Q: What does MACE-MPA-0 (machine-learned potential) give for NaTl3Br4 (Cmmm) (+3% uniaxial strain along [010])?
A: The volume is 36.9 Å³ per atom.

Q: What does r2SCAN-L give for Ru4NiAl5 (P4/mmm, No. 123)?
A: The volume is 13.1 Å³ per atom.

Task: estimate the DFT (PBEsol) result for V2Ir3Sn (P4/mmm).
Answer: volume 14.6 Å³ per atom

In the lab, BaSi2 (P-3m1) shows a volume of 25.20 Å³/atom (diffraction).
Task: estimate the WC result for BaSi2 (I41/amd, No. 141).
Answer: volume 24.9 Å³ per atom

Q: What does HSE06 hybrid DFT give for HgZn2S3 (P63mc)?
A: The volume is 21.9 Å³ per atom.

Task: estimate the MACE-MPA-0 (machine-learned potential) result for TaMoIrPt (Pmmm, No. 47).
Answer: volume 15.7 Å³ per atom

Task: estimate the PET-MAD-S 1.6+D3(BJ) (machine-learned potential) result for ordered In0.5Al0.5P (P3m1, No. 156) (-1.5% (0001) biaxial strain).
Answer: volume 22.2 Å³ per atom

Q: What does vdW-DF2 give for HfS2 (R-3m, No. 166)?
A: The volume is 24.8 Å³ per atom.

Task: estimate the OFR2 result for Ti2HfC (P63/mmc).
Answer: volume 15.1 Å³ per atom

When unstrained NbPd3 (I4/mmm) is measured, the volume is 15.01 Å³/atom (diffraction).
Task: estimate the r2SCAN-L result for D022 NbPd3 (-0.5% (110) biaxial strain).
Answer: volume 15.5 Å³ per atom

Task: estimate the r2SCAN meta-GGA result for PdAuIn2 (P-3m1) (-3% biaxial strain in the (0001) plane).
Answer: volume 20.8 Å³ per atom

Q: What does WC give for Zn2Sn3O8 (C2/m, No. 12)?
A: The volume is 12.6 Å³ per atom.

Task: estimate the HISS result for Y2CuAl (Fm-3m, No. 225).
Answer: volume 23.0 Å³ per atom

Experiment gives Sr2NBr (R-3m) a volume of 24.37 Å³/atom (diffraction).
Task: estimate the r2SCAN meta-GGA result for Sr2NBr (R3m, No. 160).
Answer: volume 24.6 Å³ per atom

Task: estimate the DFT-LDA result for CdGeIn4O8 (R3m, No. 160).
Answer: volume 13.6 Å³ per atom

Q: What does r2SCAN meta-GGA give for CsNa2Bi (Fm-3m, No. 225)?
A: The volume is 34.4 Å³ per atom.

In the lab, SiC (R3m) at ambient pressure shows a volume of 10.35 Å³/atom (diffraction).
Q: What does vdW-DF3-opt2 give for SiC (Cmmm) (at 4 GPa)?
A: The volume is 14.0 Å³ per atom.

Q: What does SevenNet-0 (machine-learned potential) give for Ta3Pd2 (I4/mmm, No. 139)?
A: The volume is 17.0 Å³ per atom.

Q: What does optB88-vdW give for HfPtS4 (P-3m1, No. 164) (-2% (0001) biaxial strain)?
A: The volume is 20.4 Å³ per atom.

Q: What does SevenNet-0 (machine-learned potential) give for YScAg4 (C2/m, No. 12)?
A: The volume is 20.6 Å³ per atom.

Q: What does HSE06 hybrid DFT give for Ta5Ni2 (I4/mmm, No. 139)?
A: The volume is 15.9 Å³ per atom.

Task: estimate the MACE-MPA-0 (machine-learned potential) result for SrCdCu4O6 (Pmm2, No. 25) (+3.6% (001) biaxial strain).
Answer: volume 13.5 Å³ per atom

Q: What does DFT (PBEsol) give for NaAgPtH6 (P312, No. 149)?
A: The volume is 11.2 Å³ per atom.

Task: estimate the PET-OMat-S+D3(BJ) (machine-learned potential) result for K2CdSiSe4 (I-4, No. 82).
Answer: volume 29.1 Å³ per atom